We ran PBE+D3(BJ) on orthorhombic selenious anhydride (Pmc21) (remark: doubtful) and found that its effective mass of electrons is 0.99 m0.
Experiment gives KNbO3 (P4mm) a volume of 12.98 Å³/atom (diffraction). We ran DFT-PBE on cubic perovskite potassium metaniobate and found that its V/N is 13.1 A^3/atom.
When monoclinic ordered PtNiSi0.5Ge1.5 (Pm) is calculated with DFT-r2SCAN, the formation energy is -0.41 eV atom⁻¹.
We ran rVV10 on cubic cesium hexabromostannate(IV) (Fm-3m) (lattice fixed to that of Cs2SnI6) (remark: doubtful) and found that its hole conductivity effective mass (directional harmonic mean) is 1.730 m0.